SevenNet-0 (machine-learned potential) run on Li4CaCdSn2 in R-3m finished: volume = 20.5 A^3/atom
GGA-PBEsol run on YSc2In2N5 in R-3m finished: directional harmonic mean hole mass ⟨1/m_h*⟩⁻¹ = 0.413 m₀
TPSS run on NaCl-type SnSe finished: bulk modulus B = 52 GPa [experiment: SnSe (Pnma): bulk modulus = 31 GPa (isothermal)]
HSE run on HfTiO4 in I-4m2 finished: calculated E_g^dir = 3.908 eV
HSE06@PBE run on InGaS2 in P-6m2, -3.6% [0001] uniaxial strain finished: calculated bandgap energy = 1.50 eV
vdW-DF-C09 run on GeSSe, nanosheet (remark: doubtful: it includes the strain energy of another functional's geometry) finished: formation energy from the elements = -0.18 eV/atom
HSE06@PBE run on ZrO2 in P42/nmc, -1.2% biaxial strain in the (110) plane finished: calculated E_g^dir = 6.085 eV [experiment: ZrO2 (tetragonal, P42/nmc): smallest direct gap = 5.87 eV (film, nanostructure, 5 nm layers in Al2O3 nanolaminate, Al2O3 absorption subtracted, optical transmission and reflection)]
r²SCAN run on SrCaRu2O6 in Imm2, -1.5% uniaxial strain along [100] finished: longest Ru–neighbour distance in the first coordination sphere = 2.007 angstrom, strain averaged over the two transverse directions = 0.431 %
PET-OMAD-S (machine-learned potential) run on TiNb3Si2C6 in P3m1 finished: frequency of the lowest Γ-point optical mode (negative values denote imaginary frequencies) = 54.09 cm^-1
PBE+D3(BJ) run on Hg2AsI in R3m finished: electronic density of states near the Fermi level (within about 0.2 eV) = 0.084 states/eV per atom
optB88-vdW run on BN in P63/mmc, +1.2% biaxial strain in the (0001) plane finished: electron band mass = 0.50 m₀
PET-OMat-S (machine-learned potential) run on Cu2O in Pn-3m, +1% uniaxial strain along [111] finished: frequency of the lowest Γ-point optical mode (negative values denote imaginary frequencies) = 39.59 cm^-1